DFT results

At the HSEsol level, n = 2 Ruddlesden–Popper Sr3Ti2O7 shows a volume per atom of 12.5 Å3/atom. When it is measured, the volume is 12.92 Å³/atom (diffraction). At the revPBE+D3 level, Ba3Sr2Ti5O15 in C2/m (remark: of the electrons alone, at long wavelengths) shows a RI of 2.54 and a birefringence of 0.00312. As measured, Ba0.6Sr0.4TiO3 (alloy, Pm-3m) has a refractive index of 2.2 (film, at 790 nm). According to revPBE+D3, CrBr3 in R-3 (remark: D3 may have made this false) has a calculated band gap of 1.43 eV. Measurements on it find an optical gap of 1.48 eV (1.6 K, photoluminescence). According to r²SCAN+D4, beta-Ga2O3 has an isotropic shear modulus of 80.4 GPa, a tensile modulus (isotropic) of 211 GPa, a Poisson's ratio of a randomly oriented polycrystal of 0.311, a C11 of 247 GPa, a C12 of 127 GPa and a C13 of 143 GPa. Measurements on it find a shear modulus of 88 GPa (β, single crystal), a Young's modulus of 261 GPa (β, single crystal, nanomechanical resonators) and a Poisson's ratio of 0.295 (β, Voigt average from measured single-crystal stiffnesses). At the hybrid DFT (HSE06) level, tetragonal Ge1 Mn1 P2 in I-42d shows a volume per atom of 21.1 Å3/atom. At the r²SCAN+U level, CrF2 in P21/c shows a cell parameter a of 3.570 Å, a b of 4.679 Å, a c-axis length of 5.533 Å and a β of 122.04 °. In the lab, it shows a = 3.505 Å (diffraction cell quoted from ICSD 31827, on the paper's own axes). At the hybrid DFT (HSE06) level, trirutile CoTa2O6 (at the r2SCAN geometry) (remark: on the structure from r²SCAN, of the electrons alone, at long wavelengths) shows a RI of 2.20 and a birefringence of 0.0803. At the hybrid DFT (HSE06) level, AuCl3 in P21/c shows a calculated band gap of 2.76 eV. According to optB88-vdW, cubic zinc chromium oxide (ZnCr2O4) in Fd-3m has an isotropic shear modulus of 64.9 GPa, a tensile modulus (isotropic) of 174 GPa, a Poisson's ratio of a randomly oriented polycrystal of 0.343, a C11 of 256 GPa, a C12 of 150 GPa and a C13 of 150 GPa. According to r²SCAN+rVV10, orthorhombic barium gadolinium zinc oxide (BaGd2ZnO5) in Pnma has a spin magnetic moment of Gd of 6.86 μ_B. According to DFT (PBE), Y2C electride has a cell parameter a of 3.609 Å and a c-axis length of 18.385 Å. Measurements on it find a = 3.625, c = 17.964 Å (diffraction). At the BEEF-vdW level, low-temperature GeS2 in Fdd2 shows a ΔE_f of -0.34 eV atom⁻¹. In the lab, GeS2 (phase not stated) shows a formation enthalpy of -125.4 kJ/mol (298 K). At the HSE06+D3 level, monoclinic Ce1 Cl1 Mo1 O4 in Pc (remark: D3 may have made this false) shows a net spin moment of 0.14 μ_B/atom. According to BEEF-vdW, rhombohedral Bi in R-3m has a volume per atom of 38.9 Å3/atom. Experiment gives it a volume of 34.99 Å³/atom (4 K, diffraction). According to DFT (r2SCAN), A15 Mo3Si has a volume per atom of 14.6 Å3/atom. Measurements on it find a volume of 14.61 Å³/atom (diffraction). At the PBEsol, at 300 K with vibrations, on the crystal relaxed again in that level, monoclinic H2 Mg7 O16 Si4 in C2 shows a volume per atom of 9.5 Å3/atom. As measured, H2 Mg7 O16 Si4 (Pmma) has a volume of 9.28 Å³/atom (diffraction). According to DFT (PBEsol), orthorhombic Cd1 Eu1 Ge1 Se4 in Ama2 has a cell parameter a of 10.557 Å, a b of 10.383 Å and a c-axis length of 6.634 Å. Measurements on it find a = 10.752, b = 10.627, c = 6.674 Å (293 K, X-ray diffraction, on the paper's own axes). At the BLYP level, zircon-type ZrSiO4 shows a cell parameter a of 6.724 Å and a c-axis length of 6.070 Å. Experimentally, it has a = 6.6, c = 5.98 Å (zircon). At the vdW-DF2 level, tetragonal Ge2 Na2 Se6 Zn1 in I4/mcm shows a ΔE_f of -0.62 eV atom⁻¹. According to DD-RSH-CAM, monoclinic Li2SO4·H2O in P2_1 (at the r2SCAN geometry) has a calculated min. direct gap of 11.17 eV. At the r²SCAN+D4 level, γ-CuI in F-43m shows a v_L of 3.38 km s⁻¹, a transverse sound velocity of 1.64 km s⁻¹ and a Θ_D of 181 K. When CuI (F-43m) is measured, the longitudinal speed of sound is 2.797 km/s (zincblende, single crystal, 300 K, Hill average of single-crystal constants, ultrasonic pulse) and the Debye temperature is 165 K (from elastic constants, from the elastic constants measured by Hanson et al.). According to r²SCAN-L, Tl2TeBr6 in P4/mnc has a cell parameter a of 7.416 Å and a c-axis length of 11.122 Å. When it is measured, a = 7.468, c = 10.682 Å (diffraction). According to PBE+D3, MgAl2O4 spinel has a cell parameter a of 8.112 Å. When it is measured, a = 8.071 Å (powder). At the PBE0 level, wurtz-stannite AgCd2GaS4 shows a calculated min. direct gap of 2.88 eV. As measured, AgCd2GaS4 (Pmn21) has an optical gap of 2.15 eV (orthorhombic, 300 K). According to r²SCAN+D4, orthorhombic cerium nickel carbide (CeNiC2) in Amm2 (remark: in its own antiferromagnetic order) has a net spin moment of 0.00 μ_B/atom. According to AM05, hexagonal nickel molybdenum oxide (Ni2Mo3O8) in P6_3mc has a cell parameter a of 5.721 Å and a c-axis length of 9.712 Å. Measurements on it find a = 5.747, c = 9.863 Å (15 K, neutron powder diffraction). According to vdW-DF-cx, ScAlO3 perovskite has a C33 of 388 GPa, a C44 of 120 GPa and a C66 of 158 GPa. At the G₀W₀@HSE06 level, layered LiCoO2 in R-3m (after r2SCAN+U structural relaxation) shows a calculated min. direct gap of 4.49 eV. At the AM05 level, cubic Hf-Pt-Sn compound HfPtSn in F-43m shows a ΔE_f of -0.98 eV atom⁻¹. At the revPBE level, orthorhombic nickel boride (Ni3B) in Pnma shows a cell parameter a of 5.215 Å, a b of 6.680 Å and a c-axis length of 4.421 Å. Experimentally, Ni3B (Pnma) has a = 5.222, b = 6.617, c = 4.392 Å (293 K, diffraction, on the paper's own axes). At the PBE0 level, B2 RuGa in Pm-3m shows a spin magnetic moment of Ru of 0.00 μ_B. At the an optimally tuned hybrid with spin-orbit coupling level, B1 RbCl (lattice parameters and atomic positions from r2SCAN+rVV10) shows a calculated min. direct gap of 8.88 eV. Experiment gives RbCl (Fm-3m) a band gap of 8.5 eV (rock salt, mostly low-temperature values).